Calculated properties

Q: What does DFT (r2SCAN) give for V5Mn4Fe [R-3m]?
A: The total magnetic moment per atom is 0.18 μB per atom.

Q: What does DFT (r2SCAN) give for Ti2Ge [P4/nmm]?
A: The maximum atomic magnetic moment μ_max is 0.55 μ_B, the magnetization is 0.00 T, the absolute spin polarisation at the Fermi level is 0.00 % and the energy of the lowest non-ferromagnetic order relative to the ferromagnetic state is -8 meV per magnetic atom.

Task: estimate the r2SCAN+rVV10 result for Tm7P3S6 [P-31m, no. 162].
Answer: average volume per atom 23.1 A^3/atom

Q: What does hybrid DFT (HSE06) give for La2W2O9 [Pbcn, no. 60]?
A: The calculated electronic band gap is 3.55 eV.

Task: estimate the DFT (r2SCAN) result for LiSr2BiSe [P4/nmm, no. 129].
Answer: optical dielectric constant calculated with r2SCAN 7.40

Q: What does DFT (r2SCAN) give for the (010) surface plane of LaAl2As3 [Cmc2_1, no. 36]?
A: The γ_surf is 0.66 J/m².

Q: What does DFT (r2SCAN) give for the (10-10) surface of Al2WO6 [P-31m]?
A: The γ_surf is 1.78 J/m².

Task: estimate the hybrid DFT (HSE06) result for Zn4CrON4 [I-4, no. 82].
Answer: calculated electronic band gap 2.28 eV

Q: What does revTPSS give for ramsdellite titanium(IV) oxide [Pnma, no. 62]?
A: The formation energy is -3.02 eV/atom.
When TiO2 (orthorhombic) is measured, the formation enthalpy is -912 kJ/mol (293 K).

Q: What does DFT (r2SCAN) give for divanadium pentoxide (V2O5) [Pnnm, no. 58]?
A: The calculated smallest direct gap is 1.32 eV.
When V2O5 (Pmmn) is measured, the smallest direct gap is 2.3 eV (powder, diffuse reflectance).

Task: estimate the hybrid DFT (HSE06) result for (CO2)(SO2F2) [P42cm].
Answer: calculated electronic band gap 7.71 eV

Task: estimate the DD-r2SCANH with spin-orbit coupling result for Cu2HfI6 [P1, no. 1].
Answer: minimum direct energy gap less the fundamental gap with the dielectric-dependent hybrid DD-r²SCANH 0.00 eV

Q: What does DFT (r2SCAN) give for Zr6Sn16TaTcO48 [P-31m, no. 162]?
A: The crystal density is 6.66 g/cm3 and the cohesive energy is 5.55 eV/atom.

Q: What does DFT (r2SCAN) give for the (10-1) surface plane of beta-trilithium tantalate?
A: The γ_surf is 0.90 J/m².

Q: What does DFT (r2SCAN) give for AgNb2Se4 [Cmce, no. 64]?
A: The maximum atomic magnetic moment μ_max is 0.33 μ_B, the magnetization is 0.00 T and the energy of the lowest non-ferromagnetic order relative to the ferromagnetic state is -19 meV per magnetic atom.

Task: estimate the DFT (r2SCAN) result for Sc4C2SBr [P-6m2, no. 187].
Answer: bulk modulus B 106 GPa

Task: estimate the DFT (PBEsol) result for AcTaO4 [Cmc2_1, no. 36].
Answer: crystal density 9.33 g/cm3 and signed distance to the hull of all other phases (positive above) -78 meV per atom

Task: estimate the DFT (r2SCAN) result for BaSrMg4N4 [P-3m1, no. 164].
Answer: crystal density 4.19 g/cm3, signed distance to the hull of all other phases (positive above) 42 meV per atom and cohesive energy 3.80 eV/atom

Task: estimate the r2SCAN+rVV10 result for the (110) surface plane of CsKAl6O4N4 [I-42d, no. 122].
Answer: vacuum work function 2.41 eV

Task: estimate the DFT (r2SCAN) result for the (100) surface plane of HfZrC2 [I4_1/amd, no. 141].
Answer: γ_surf 1.79 J/m²

Q: What does DFT (r2SCAN) give for Bi2Sc2Hf2N3 [P-3m1]?
A: The average volume per atom is 17.1 A^3/atom.

Task: estimate the DFT (r2SCAN) result for Li2Nb3O6H [P-6m2].
Answer: crystal density 5.71 g/cm3, signed distance to the hull of all other phases (positive above) 18 meV per atom and cohesive energy 5.90 eV/atom

Task: estimate the r2SCAN+rVV10 result for In3Se [R-3m, no. 166].
Answer: crystal density 6.73 g/cm3, signed distance to the hull of all other phases (positive above) 50 meV per atom, cohesive energy 2.94 eV/atom and density of states at the Fermi level 0.35 per eV per atom

Q: What does r2SCAN+rVV10 give for boron monoselenide (BSe) [Cmc2_1, no. 36]?
A: The formation energy is -0.24 eV/atom.

Task: estimate the DFT (r2SCAN) result for CdBe3Te4 [P-43m, no. 215].
Answer: total magnetic moment per atom 0.00 μB per atom

Task: estimate the DFT (r2SCAN) result for HgSc2Se4 [Fd-3m, no. 227].
Answer: formation energy -1.48 eV/atom

Task: estimate the HSEsol result for half-Heusler ScPtSb.
Answer: total magnetic moment per atom 0.00 μB per atom

Task: estimate the r2SCAN+rVV10 result for Mg3W4Se4S4Cl6 [P1, no. 1].
Answer: average volume per atom 21.6 A^3/atom

Q: What does DFT (r2SCAN) give for BaMgPt [P4/nmm, no. 129]?
A: The bulk modulus B is 33 GPa.

Q: What does DFT (r2SCAN) give for Al2TaMo2N6 [Cmcm, no. 63]?
A: The total magnetic moment per atom is 0.00 μB per atom.

Q: What does DFT (r2SCAN) give for the (10-11) surface plane of Ba2SrMgTa2O9 [P6_3/mmc, no. 194] (remark: may be polar)?
A: The γ_surf is 1.16 J/m².

Q: What does r2SCAN+D4 give for BiGeSe2I [P63mc]?
A: The calculated electronic band gap is 1.42 eV.